DFT results

Crystal & Symmetry & System & Theory & Remark & Top optical phonon [cm-1] & experiment \\
\hline
TlIn$_{2}$RbSe$_{4}$ & P-6m2 & - & DFT-PBEsol & without LO-TO splitting & 201 & - \\
B$_{2}$PAs & Pmc2$_{1}$ & - & GFN1-xTB (tight binding) & without LO-TO splitting & 752 & - \\
TaTlSr$_{2}$O$_{6}$ & Fm-3m & - & DFT-PBEsol & without LO-TO splitting & 848 & - \\
Cu$_{2}$AgAu & P4/mmm & - & DFT-HSE06 & without LO-TO splitting & 191 & - \\
Ca$_{2}$NaKI$_{2}$Br$_{4}$ & Amm2 & - & SevenNet-0 (machine-learned potential) & without LO-TO splitting & 188 & - \\
Lu$_{2}$O$_{3}$ & Pbcn & - & DFT-r2SCAN & without LO-TO splitting & 597 & Lu2O3 (Ia-3): highest zone-centre phonon = 612 cm⁻¹ (Raman) \\
Zr$_{4}$Si$_{2}$CN & P-3m1 & lattice parameters set to Ti$_{4}$Si$_{2}$CN values & HISS & without LO-TO splitting & 761 & - \\
Ca$_{2}$N$_{2}$F & C2/c & ε$_{biax}$ = -1% in the (001) plane & PET-OMat-S (machine-learned potential) & without LO-TO splitting & 1221 & - \\